DFT results

beta-Ag8SnSe6, on the r2SCAN structure | B3LYP (remark: it relaxed far from the starting structure) | calculated least direct gap: 1.10 eV [measured: band gap = 0.83 eV (optical absorption edge)]
tetragonal CaWO4 | PET-OMat, Reuss's bound at 300 K, on a structure that the potential relaxed and DFT didn't | bulk modulus: 65 GPa [measured: bulk modulus = 78 GPa]
Na2In2GeSe6 (space group Cc) | r²SCAN0 | energy of formation: -0.92 eV per atom
CsOH (space group Cmc21) | HSE06+D3 | energy of formation: -1.43 eV per atom [measured: CsOH (Cmcm): formation enthalpy = -417 kJ/mol (298 K)]